Calculated properties

CdZnTiSe4 (I-4) / r2SCAN / atomic volume 26.7 Å3/atom
HgMnSeTe (P-4m2, no. 115) / r2SCAN (remark: not the ground state) / atomic volume 30.5 Å3/atom
C2H7N3O2 (P-1) / HSE06+D3 / atomic volume 7.8 Å3/atom; vs experiment: volume = 7.98 Å³/atom (293 K, diffraction)
BaCuSeF (P4/nmm) / PBEsol / atomic volume 19.6 Å3/atom
Co5Ge3 (Cmmm, no. 65) / SevenNet-l3i5 (machine-learned potential) / atomic volume 11.7 Å3/atom
Sn2SeSO10 (C2, no. 5), pressure: 6 GPa / HSE06 / atomic volume 12.8 Å3/atom
chalcopyrite MgGeP2, pressure: 3 GPa / MS2 / atomic volume 21.2 Å3/atom
Ta3Cu (Cmmm, no. 65), pressure: 8 GPa / EAM (force field) / atomic volume 15.6 Å3/atom
LaNi7O12 (Im-3, no. 204), pressure: 9 GPa / PET-OMat-S (machine-learned potential) / atomic volume 9.4 Å3/atom
Cd4S3Se (P3m1, no. 156) / SevenNet-l3i5 (machine-learned potential) / atomic volume 27.1 Å3/atom
Ga2Se2Te (I41md, no. 109) / HSE06 / atomic volume 29.4 Å3/atom; vs experiment: volume = 28.26 Å³/atom (diffraction)
La2Ni2SnSiAs2 (P4mm, no. 99), +1% biaxial strain parallel to (001) / PBEsol / atomic volume 21.1 Å3/atom
Ga5AlN3As3 (P3m1, no. 156) / SevenNet-0 (machine-learned potential) / atomic volume 17.5 Å3/atom
Zr4CrN5 (R-3m) / PBEsol / atomic volume 11.1 Å3/atom
Sc2Cu2Al2InSn (Cmmm, no. 65) / PET-MAD-S 1.6 (machine-learned potential) / atomic volume 17.8 Å3/atom
Ga5Al2As5Sb2 (R3m), +3% uniaxial strain along [0001] / PET-OMAD-S+D3(BJ) (machine-learned potential) / atomic volume 24.0 Å3/atom